Formula & Symmetry & System & measured & Method & Result \\
\hline
alpha-Zr & P63/mmc & - & a = 3.23, c = 5.13 Å (hexagonal) & HSE06 & unit-cell edge length a 3.249 Å; unit cell dimension c 5.139 Å \\
beta-NaFeO2-type LiGaSe$_2$ & - & on the r2SCAN structure & band gap = 3.34 eV (single crystal, 298 K) & r2SCANh & calculated E$_g$ 3.29 eV \\
D022 VPt$_3$ & I4/mmm, no. 139 & - & volume = 14.58 Å³/atom (diffraction) & vdW-DF2 & atomic volume 16.4 Å^3/atom \\
orthorhombic NiSO$_4$ & Cmcm, no. 63 & - & formation enthalpy = -213 kcal/mol (298 K, dissociation pressure) & BEEF-vdW & formation energy per atom -1.10 eV atom⁻¹ \\
rock-salt RbBr & - & - & longitudinal speed of sound = 2.59 km/s (at 298 K), transverse speed of sound = 1.37 km/s (B1, polycrystal), Debye temperature = 134 K (NaCl type, calorimetric) & RPBE & longitudinal sound speed c$_l$ 2.37 km s⁻¹; S-wave velocity V$_S$ 1.36 km s⁻¹; Debye temperature θ$_D$ 123 K \\
orthorhombic perovskite NaOsO$_3$ & - & - & - & r²SCAN & cohesive energy E$_{coh}$ 4.98 eV atom⁻¹ \\
CdI2-type SnSe$_2$ & - & - & formation enthalpy = -124.7 kJ/mol, or -0.4308 eV/atom (298 K) & r2SCAN0 & formation energy per atom -0.43 eV atom⁻¹ \\
monoclinic K$_2$AgIn$_3$Se$_6$ & C2/c, no. 15 & on the r2SCAN+rVV10 structure & - & an optimally tuned hybrid with spin-orbit coupling & calculated lowest direct bandgap 2.69 eV \\